DFT results

1. orthorhombic cesium strontium bromide [Pnma, orthorhombic]: PBE calculated minimum direct energy gap 4.542 eV
2. FeB-type manganese monoboride [Pnma, orthorhombic], +2% [100] uniaxial strain, lateral dimensions fixed: PET-OMat-S (machine-learned potential) strain energy 4.360 meV atom⁻¹, uniaxial stress (tension positive) 8.186 GPa
3. orthorhombic MnFePtNi [Pmm2, orthorhombic], (010) in-plane biaxial strain of +3%, no out-of-plane cell relaxation: PBE (remark: doubtful) mean nearest-neighbour distance 2.647 Å, shortest Ni–X distance (X in the first shell) 2.618 Å, longest Ni–neighbour distance in the first coordination sphere 2.853 Å
4. orthorhombic Ta3CN2 [Amm2, orthorhombic], (001) in-plane biaxial strain of -3.6%, no out-of-plane cell relaxation: PBEsol mean density of states in a window of roughly ±0.2 eV centred on EF 0.205 states/eV per atom, strain energy 79.51 meV atom⁻¹, average in-plane stress (tensile positive) -33.14 GPa
5. cubic SrHfO3 [Pm-3m]: B3LYP calculated bandgap 5.73 eV; vs experiment: band gap = 6.1 eV (cubic perovskite)
6. delta-WN [P-6m2], on the lattice of WC: PBEsol bulk modulus B 371 GPa; vs experiment: unstrained WN (P-6m2): bulk modulus = 342 GPa (powder, hydrostatic volume compression)
7. MgZnNBr [R3m], at 1 GPa: LDA hole effective mass mh* harmonically averaged over directions 0.670 m₀
8. tetragonal zirconium germanate [I-4m2, tetragonal], (110) biaxial strain, ε = +3%: GW (G0W0 from PBE) calculated minimum direct energy gap 4.637 eV
9. Pb2SSe [P4/nmm], -0.75% biaxial strain in the (001) plane: r2SCAN length of lattice vector a 4.266 Å, c lattice constant 12.19 Å, mass density 7.864 g cm⁻³, mean nearest-neighbour distance 2.988 Å, shortest S–X distance (X in the first shell) 2.959 Å, longest S–neighbour distance in the first coordination sphere 3.019 Å
10. Hf2CN [C2/m], -3% uniaxial strain along [100], other dimensions held: PBEsol mean nearest-neighbour distance 2.228 Å, shortest C–X distance (X in the first shell) 2.207 Å, longest C–neighbour distance in the first coordination sphere 2.286 Å
11. monoclinic GeSiN2O [Cm, monoclinic], +1.5% [010] uniaxial strain: HSE06@PBE calculated bandgap 4.82 eV
12. Ti2TaNi2Al11 [P4mm]: PET-OMat-S (machine-learned potential) lowest Γ-point phonon frequency excluding acoustic modes (imaginary reported as negative) 64.48 cm^-1
13. rhombohedral Pb3CdTe4 [R-3m, rhombohedral]: PBEsol (remark: doubtful: the gap is so narrow that the bands may be inverted) average electron effective mass 0.13 m₀
14. cubic zirconium nitride: PBE average volume per atom 12.0 Å³/atom; vs experiment: volume = 11.99 Å³/atom (diffraction)
15. orthorhombic yttrium tantalate [Pbcn, orthorhombic]: MACE-MPA-0 (machine-learned potential) heat of formation -3.26 eV/atom; vs experiment: YTaO4 (M' monoclinic, P2/c): formation enthalpy = -2067 kJ/mol (powder, 298 K, oxide melt solution calorimetry with literature oxide enthalpies)
16. orthorhombic ZrTiSi4 [Amm2, orthorhombic], (001) biaxial strain, ε = +1.2%: SevenNet-0 (machine-learned potential) average volume per atom 15.9 Å³/atom
17. trigonal GaAl2BBi4 [P3m1, trigonal]: SevenNet-0 (machine-learned potential) heat of formation 0.33 eV/atom
18. orthorhombic Pt2GeSi [Pmma, orthorhombic]: PET-OMat-S (machine-learned potential) (remark: without LO-TO splitting) highest-frequency Γ mode without LO–TO splitting 331 cm^-1
19. trigonal MgZnO2 [P3m1, trigonal], (0001) in-plane biaxial strain of +2%, no out-of-plane cell relaxation: PBE mean nearest-neighbour distance 2.023 Å, shortest Mg–X distance (X in the first shell) 2.017 Å, longest Mg–neighbour distance in the first coordination sphere 2.027 Å
20. BaBe3O4 [P-62c]: MACE-MPA-0 (machine-learned potential) bulk modulus B 126 GPa
21. CrTiHfN3 [I4mm], +6.75% shear strain between [110] and [001]: PBEsol calculated bandgap 0.00 eV
22. monoclinic HfZr2TiO8 [Pm, monoclinic], (100) in-plane biaxial strain of -2.25%, no out-of-plane cell relaxation: PBEsol strain energy 16.67 meV atom⁻¹, average in-plane stress (tensile positive) -10.72 GPa
23. monoclinic Ge3Si3N8 [Pm, monoclinic], P = 4 GPa: PBEsol longest Ge–neighbour distance in the first coordination sphere 1.847 Å, dilatation ΔV/V -1.811 %
24. trigonal VSi5C6 [P3m1, trigonal], collinear AFM, moments changing sign from one (0001) plane to the next: PBEsol mean density of states in a window of roughly ±0.4 eV centred on EF 0.173 states/eV per atom, largest single-site spin moment (m_max) 0.400 Bohr magnetons, ΔE with respect to the FM-initialized state -0.02 meV per V atom
25. monoclinic ScInAl4N6 [Cm, monoclinic]: PET-MAD-S 1.6 (machine-learned potential) average volume per atom 11.7 Å³/atom
26. orthorhombic In2GaAs3 [Imm2, orthorhombic], +2.25% [001]/[100] shear strain: PBE lowest Γ-point phonon frequency excluding acoustic modes (imaginary reported as negative) 51.85 cm^-1
27. hexagonal PtSe [P63/mmc, hexagonal]: PBEsol mass density 12.43 g cm⁻³, mean nearest-neighbour distance 2.649 Å, length of lattice vector a 3.923 Å, c lattice constant 5.496 Å, shortest Pt–X distance (X any atom) 2.649 Å
28. InSbS3, freestanding sheet, in the InSbSe3 lattice: PBEsol mean nearest-neighbour distance 2.662 Å, geometric thickness (center to center of the outermost atoms) 5.860 Å, average first-shell bond length around the S site 2.737 Å
29. orthorhombic Ge2N2O [Cmc21, orthorhombic], (100) biaxial strain, ε = -2.4%: PBE strain energy 9.923 meV atom⁻¹, average in-plane stress (tensile positive) -4.240 GPa
30. In6GaAlN8 [Pm]: PET-OMAD-S (machine-learned potential) (remark: without LO-TO splitting) highest-frequency Γ mode without LO–TO splitting 699 cm^-1
31. rhombohedral ZrTi2Ta2N5 [R3m, rhombohedral]: PET-MAD-S 1.6 (machine-learned potential) lowest Γ-point phonon frequency excluding acoustic modes (imaginary reported as negative) 92.88 cm^-1
32. tetragonal RbMnTe2 [I-4m2, tetragonal], (001) biaxial strain, ε = +3%: PBEsol (remark: doubtful) strain energy 2.904 meV atom⁻¹